Li3Zr2Ir4Te12 (#6) | r²SCAN+rVV10 | volume per atom 24.5 Å^3/atom
Hf8Ti16O47Te (#8) | r2SCAN | volume per atom 11.6 Å^3/atom
Ca3SiO5 (#160) | r2SCAN | volume per atom 12.7 Å^3/atom [experiment: volume = 13.10 Å³/atom (diffraction)]
BiSb3O6 (P4332) | r²SCAN+rVV10 | volume per atom 17.1 Å^3/atom
NaCaMnV2(PO4)3 (#15) | r²SCANh | volume per atom 11.3 Å^3/atom
HgZn2Be2Te5 (I-4m2) | r²SCAN+rVV10 | volume per atom 27.1 Å^3/atom
Ga4Sb3S4 (#149) | r²SCAN+D4 | volume per atom 27.3 Å^3/atom
Cs6RhPd23Te12 (Immm) | r2SCAN | volume per atom 25.7 Å^3/atom
Ta4Re (#87) | r2SCAN | volume per atom 17.3 Å^3/atom
V14N15 (#187) | r2SCAN | volume per atom 8.5 Å^3/atom
RbCuTe (#129) | r²SCAN+rVV10 | volume per atom 28.6 Å^3/atom
Ca3SiO (#221) | r2SCAN | volume per atom 20.7 Å^3/atom [experiment: Ca3SiO (Pnma): volume = 20.98 Å³/atom (diffraction)]
Ca2MgCu2 (#71) | r2SCAN | volume per atom 22.9 Å^3/atom
NiV2O6 (#12) | r²SCAN+U+rVV10 | volume per atom 10.7 Å^3/atom [experiment: NiV2O6 (P-1): volume = 10.88 Å³/atom (diffraction)]
Na2PtAu3 (#166) | r2SCAN | volume per atom 19.5 Å^3/atom
LaTl7 (#225) | r2SCAN | volume per atom 29.4 Å^3/atom